Calculated properties

| formula | space group | system | lab value | method | remark | result |
|---|---|---|---|---|---|---|
| chalcopyrite cadmium germanium phosphide | I-42d, No. 122 | - | formation enthalpy = -0.252 eV/atom | OFR2 | - | formation energy from the elements -0.1 eV atom⁻¹ |
| rhombohedral HfInSeS | R3m, No. 160 | - | - | r2SCAN+SOC | - | formation energy from the elements -1.2 eV atom⁻¹ |
| Cr2Co | Fd-3m | -1% biaxial strain in the (111) plane | - | WC | doubtful: the average over energy may be far from the value at the Fermi level itself, and can even change the other way | density of states within about 0.2 eV of the Fermi energy 1.074 states/eV per atom |
| pyrite-type SnO2 | Pa-3 | +1.5% shear strain between [110] and [001] | - | GGA-PBEsol | - | minimum optical phonon frequency ω_min at the Γ point (imaginary modes negative) 91.36 cm^-1 |
| cubic GeF4 (germanium tetrafluoride) | I-43m, No. 217 | under 2 GPa pressure | GeF4 (I-43m) at ambient pressure: volume = 16.50 Å³/atom (diffraction) | PBEsol+D3 | - | atomic volume 14 Å3/atom |
| triclinic Hf2TiSeS5 | P1, No. 1 | - | - | optB88-vdW | doubtful: it includes the strain energy of another functional's geometry | formation energy from the elements -1.7 eV atom⁻¹ |
| rhombohedral In7P2AsSb4 | R3m, No. 160 | - | - | PET-OMAD-S (machine-learned potential) | - | elastic modulus C44 17.93 GPa; Poisson's ratio (Voigt–Reuss–Hill average) 0.306; Vickers hardness H_V from an empirical formula 3.139 GPa; longitudinal sound speed in the polycrystalline material 3.681 km/s; polycrystalline shear wave velocity 1.948 km/s; θ_D from elastic constants 206.6 K |
| InGa2PAs2 | I-4m2 | - | - | GFN1-xTB (tight binding) | - | atomic volume 24 Å3/atom |
| L12 TiCo3 | Pm-3m | -2.4% biaxial strain in the (111) plane | - | MACE-MPA-0 (machine-learned potential) | without LO-TO splitting | maximum zone-center phonon frequency (no LO-TO splitting) 304 cm^-1 |
| cubic RbLiHgTe | F-43m, No. 216 | - | - | rMS-RPBEl | - | atomic volume 35 Å3/atom |
| cubic TaNb2Ru | F-43m, No. 216 | in the unit cell of TaV2Ru | - | r2SCAN meta-GGA | - | electron-phonon resistivity at 300 K 7 μΩ cm |
| tetragonal SrTiPd2Al | I-4m2, No. 119 | - | - | HSE06 hybrid DFT | - | density of states within about 0.2 eV of the Fermi energy 0.901 states/eV per atom; elastic modulus C11 60.90 GPa; elastic modulus C12 104.0 GPa; elastic modulus C13 63.75 GPa; elastic modulus C33 102.3 GPa; elastic modulus C44 20.15 GPa |
| trigonal Zr4In2BN | P-3m1, No. 164 | - | - | r2SCAN meta-GGA | - | electron-phonon resistivity at 300 K 33 μΩ cm |
| rhombohedral MgAl2B2O7 | R32, No. 155 | - | - | r2SCAN meta-GGA | - | density 2.492 g cm⁻³; average nearest-neighbor distance 1.514 Å; lattice constant a 4.643 Å; cell length c 22.68 Å; mean Mg-site bond distance (CN = 6) 2.146 Å |
| tetragonal CaLa2Ga3 | P4/mmm, No. 123 | under uniaxial strain of -1.2% in the [001] direction | - | GGA-PBEsol | - | minimum optical phonon frequency ω_min at the Γ point (imaginary modes negative) 56.91 cm^-1 |
| Ag2Au2Sn | Cm | - | - | GGA-PBEsol | - | atomic volume 18 Å3/atom |
| orthorhombic ZrSnO4 | P212121, No. 19 | - | - | MACE-MPA-0 (machine-learned potential) | - | atomic volume 12 Å3/atom |
| orthorhombic La3Y3Zn3AlIn2 | Imm2, No. 44 | - | - | r2SCAN meta-GGA | - | formation energy from the elements -0.5 eV atom⁻¹ |
| r-BN | R3m | - | BN (F-43m): volume = 5.91 Å³/atom (diffraction) | DFT-LDA | - | atomic volume 9 Å3/atom |
| orthorhombic Bi2S2Se | Immm, No. 71 | - | - | WC | - | formation energy from the elements -0.3 eV atom⁻¹ |
| hexagonal TiBiSe2 | P-6m2, No. 187 | - | - | DFT-LDA | - | formation energy from the elements -0.8 eV atom⁻¹ |
| orthorhombic LaNi2PC | Cmcm, No. 63 | - | - | GGA-PBEsol | - | density of states within about 0.2 eV of the Fermi energy 0.787 states/eV per atom; Hill shear modulus 77.70 GPa; Young's modulus (Voigt–Reuss–Hill average) 198.4 GPa; Poisson's ratio (Voigt–Reuss–Hill average) 0.277; longitudinal sound speed in the polycrystalline material 5.889 km/s; polycrystalline shear wave velocity 3.273 km/s |
| tetragonal HgZn4S5 | I-4, No. 82 | - | - | SevenNet-0 (machine-learned potential) | without LO-TO splitting | maximum zone-center phonon frequency (no LO-TO splitting) 282 cm^-1 |
| W2Mo2Si7Ge | I4mm | - | - | r2SCAN+rVV10 | doubtful: it includes the strain energy of another functional's geometry | formation energy from the elements -0.4 eV atom⁻¹ |
| trigonal Sn3Pt2S8Se2 | P3m1, No. 156 | - | - | HSE06+D3(BJ) | - | elastic modulus C13 24.16 GPa; elastic modulus C33 38.18 GPa; elastic modulus C44 18.20 GPa; Poisson's ratio (Voigt–Reuss–Hill average) 0.238 |
| monoclinic Sn5SSe4 | C2/m, No. 12 | - | - | GGA-PBEsol | - | minimum optical phonon frequency ω_min at the Γ point (imaginary modes negative) 28.22 cm^-1 |
| trigonal Au2AgGa2 | P-3m1, No. 164 | - | - | r2SCAN meta-GGA | - | density of states within about 0.2 eV of the Fermi energy 0.268 states/eV per atom |
| Li3NbSe2Te2 | Cmm2 | - | - | GGA-PBEsol | without LO-TO splitting | maximum zone-center phonon frequency (no LO-TO splitting) 401 cm^-1 |
| rhombohedral Pb3CdS2Se2 | R3m, No. 160 | - | - | SevenNet-0 (machine-learned potential) | - | minimum optical phonon frequency ω_min at the Γ point (imaginary modes negative) 31.07 cm^-1 |
| AgNi2AlO4 | I-42m | -1.2% biaxial strain in the (110) plane | - | GGA-PBEsol | - | largest local magnetic moment (spin contribution) 1.482 μB; strain energy 1.818 meV atom⁻¹; mean in-plane stress σ_∥ (positive = tensile) -2.069 GPa |
| rhombohedral GaInSSe | R3m, No. 160 | in the unit cell of ScInSSe | - | GGA-PBEsol | - | average nearest-neighbor distance 2.671 Å; mean Ga-site bond distance (CN = 6) 2.578 Å |
| orthorhombic Ga4AlN4Sb | Imm2, No. 44 | - | - | GGA-PBEsol | - | density of states within about 0.4 eV of the Fermi energy 0.133 states/eV per atom; largest normal-mode wavenumber at the simulation cell's Brillouin-zone center 644.9 cm^-1 |